Measurements on undoped LiO (P63/mmc) find an optical gap of 3.0 eV (powder, 295 K, UV/Vis diffuse reflectance). We ran B3PW91 on the point defect Na<sub>Li</sub> (site 1 of 2) in hexagonal LiO [P6<sub>3</sub>/mmc, No. 194] (1 of 36 replaced) and found that its theoretical widest gap near the Fermi level is 4.607 eV and its theoretical gap between filled and empty levels is 4.607 eV.

As measured, undoped LiNbO3 (R3c) has an optical gap of 3.7 eV (single crystal). When the point defect S<sub>O</sub> in trigonal LiNbO<sub>3</sub> (1 of 24 replaced) is calculated with DFT-r2SCAN, the theoretical widest gap near the Fermi level is 2.427 eV and the theoretical gap between filled and empty levels is 2.427 eV.

We ran rVV10+U on the point defect Bi<sub>Zn</sub> in lithium niobate-type ZnGeO<sub>3</sub> (1 of 8 replaced) and found that its theoretical widest gap near the Fermi level is 1.245 eV and its theoretical gap between filled and empty levels is 0.000 eV.

We ran DFT-HSE06 on monoclinic Cs<sub>2</sub>ZnPo<sub>2</sub> [C2/c, No. 15] and found that its theoretical widest gap near the Fermi level is 2.191 eV and its theoretical gap between filled and empty levels is 2.191 eV.

When the point defect Se<sub>Te</sub> in orthorhombic K<sub>2</sub>HgTe<sub>2</sub> [Ibam, No. 72] (1 of 12 replaced) is calculated with optPBE-vdW, the theoretical widest gap near the Fermi level is 1.244 eV and the theoretical gap between filled and empty levels is 1.244 eV.

We ran CAM-B3LYP on orthorhombic InGaBAs<sub>3</sub> [Imm2, No. 44] and found that its theoretical widest gap near the Fermi level is 3.174 eV and its theoretical gap between filled and empty levels is 3.174 eV.

When Ni substituting for Pd in half-Heusler ZrPdGe [F-43m] (1 in 16) is calculated with DD-r2SCANH, the theoretical widest gap near the Fermi level is 0.879 eV and the theoretical gap between filled and empty levels is 0.879 eV.

We ran AM05 on tetragonal Mg<sub>2</sub>TiO<sub>4</sub> and found that its theoretical widest gap near the Fermi level is 3.531 eV and its theoretical gap between filled and empty levels is 3.531 eV.

We ran DD-r2SCANH on Sb substituting for S (site 2 of 4) in Hf3SnS4Se4 [P3m1] (1 in 12) (remark: doubtful) and found that its theoretical widest gap near the Fermi level is 0.350 eV, its net spin moment of the cell is 0.500 μB and its largest spin moment on one atom is 0.180 μB.

When the point defect Ti<sub>Si</sub> in pyrite-type SiN<sub>2</sub> (1 of 16 replaced) is calculated with DSH, the theoretical widest gap near the Fermi level is 4.193 eV and the theoretical gap between filled and empty levels is 4.193 eV.

We ran DFT-HSE06 on the point defect As<sub>Ge</sub> in tetragonal Al<sub>2</sub>GeS [I-42d, No. 122] (1 of 8 replaced) and found that its theoretical widest gap near the Fermi level is 1.695 eV and its theoretical gap between filled and empty levels is 0.000 eV.

We ran r2SCAN+rVV10 on a neutral Cr vacancy in HgCrF6 [R-3] (32-atom cell) and found that its theoretical widest gap near the Fermi level is 0.495 eV and its theoretical gap between filled and empty levels is 0.000 eV.